DFT results

Within hybrid DFT (HSE06), tetragonal ordered Mg0.5Cd0.5SnP2 (I-4) is found to have a K_HSE06 of 64 GPa, a shear modulus (HSE06) of 31 GPa and a Young's modulus calculated with HSE06 of 81 GPa.

Within hybrid DFT (HSE06), BaSi(PO4)2 (C2/m) is found to have a calculated direct band gap of 7.47 eV and a calculated band gap in the presence of spin-orbit coupling of 7.40 eV.

Within r²SCAN+rVV10, tetragonal ordered InSb0.5As0.5 (I-42d) is found to have an elongation of the crystal's equilibrium form of 1.01, a degree of flatness of the equilibrium particle shape of 1, a fractional area of the dominant set of symmetry-equivalent faces on the Wulff polyhedron of 59 %, a mean surface energy of the equilibrium morphology of 0.624 J m-2, an energy of formation for a particle 5 nanometres in size of -0.114 eV/atom and a Wulff crystal sphericity of 0.93.

Within hybrid DFT (HSE06), rhombohedral CdGa4P4S (R3m) is found to have a calculated direct band gap of 2.36 eV and a calculated band gap in the presence of spin-orbit coupling of 2.33 eV.

Within DFT (r2SCAN), monoclinic Zr5Te (C2/m) is found to have a mean atomic volume of 22.9 A^3/atom.

ZnC4H2O4·2H2O (Cc) was studied in r²SCAN+rVV10, where its mean atomic volume equals 8.9 A^3/atom.

Within r²SCAN+rVV10, a (100) slab of tetragonal La2BiTe (I4_1/amd) is found to have an E_vac − E_F of 3.02 eV.

Within r²SCAN+rVV10, cubic ordered Cd0.25Zn0.75S (P-43m) is found to have an elongation of the crystal's equilibrium form of 1, a degree of flatness of the equilibrium particle shape of 1, a fractional area of the dominant set of symmetry-equivalent faces on the Wulff polyhedron of 98 %, a mean surface energy of the equilibrium morphology of 0.649 J m-2, an energy of formation for a particle 5 nanometres in size of -0.799 eV/atom and a Wulff crystal sphericity of 0.91.

rhombohedral carbonyl sulphide (R3m) was studied in DD-r²SCANH, where its E_g^dir − E_g (DD-r2SCANH) equals 0.22 eV.

Within DFT (r2SCAN), orthorhombic Mn2Pd3 (Cmmm) is found to have a mean atomic volume of 14.8 A^3/atom.

rhombohedral Sr3EuRhO6 (R-3c) was studied in DFT (r2SCAN), where its elongation of the crystal's equilibrium form equals 1.67, its degree of flatness of the equilibrium particle shape equals 1, its fractional area of the dominant set of symmetry-equivalent faces on the Wulff polyhedron equals 48 %, its mean surface energy of the equilibrium morphology equals 1.129 J m-2, its energy of formation for a particle 5 nanometres in size equals -2.512 eV/atom and its Wulff crystal sphericity equals 0.91.

Within r²SCAN+rVV10, a neutral V_{Ag} center in rhombohedral AgScSeS (R3m) is found to have a change in total cell magnetization due to one vacancy of 0.00 μ_B.

Within DFT-PBEsol, Ca3HgN (Pm-3m) is found to have a density ρ of 4.90 g/cm3, a decomposition energy (negative if stable) of 12 meV per atom and a density of states at the Fermi level of 0.56 per eV per atom.

Within PBEsol ΔSCF, scaled to measurement, monoclinic GdMoO4F (P2_1/c) is found to have an estimated lowest 4f→5d absorption energy of Ce³⁺ of 3.19 eV.

Within DFT (r2SCAN), monoclinic Hf15MoO32 (Cm) is found to have a compression modulus of 242 GPa.

LaIn5 (Immm) was studied in r²SCAN+rVV10, where its mean atomic volume equals 26.2 A^3/atom.